| formula | symmetry | case | method | ΔHf [eV/atom] | lab value |
|---|---|---|---|---|---|
| tetragonal calcium tungstate | - | - | hybrid DFT (HSE06) | -2.67 | formation enthalpy = -387 kcal/mol (298 K) |
| potassium tetratitanate | C2/c | - | r²SCAN+U | -3.08 | - |
| RuNOF3 | Aea2 | - | optB86b-vdW | -1.34 | - |
| ZnSi2PN5 | P2_1 | - | DFT (r2SCAN) | -0.80 | - |
| UFeC2 | P4/nmm | no spin | DFT (r2SCAN) | -0.07 | - |
| Ba3In2Te4 | P-3m1 | - | DFT (r2SCAN) | -1.48 | - |
| CuSbI | R-3m | - | r²SCAN+rVV10 | -0.09 | - |
| As2Te2O9 | R-3c | - | DFT (r2SCAN) | -1.14 | - |
| NbV2 | Fd-3m | - | revTPSS | -0.04 | - |
| NaCuSb2 | Pna2_1 | - | hybrid DFT (HSE06) | -0.18 | - |
| K2LiCoH6 | Pnnm | - | r²SCAN+rVV10 | -0.39 | - |
| 3R-molybdenum ditelluride | - | - | r²SCAN+rVV10 | -0.30 | MoTe2 (P21/m): formation enthalpy = -84 kJ/mol (powder, 298.15 K, quoted from O'Hare and Hope) |
| ZnGa2SiN4 | I-42m | - | DFT (r2SCAN) | -0.80 | - |
| CdAlSbTe | R3m | - | r²SCAN+rVV10 | -0.36 | - |
| GeSb2PTeI3 | R3m | - | rev-vdW-DF2 | -0.17 | - |
| K3LiBe2F8 | P-3m1 | - | DFT (r2SCAN) | -3.33 | - |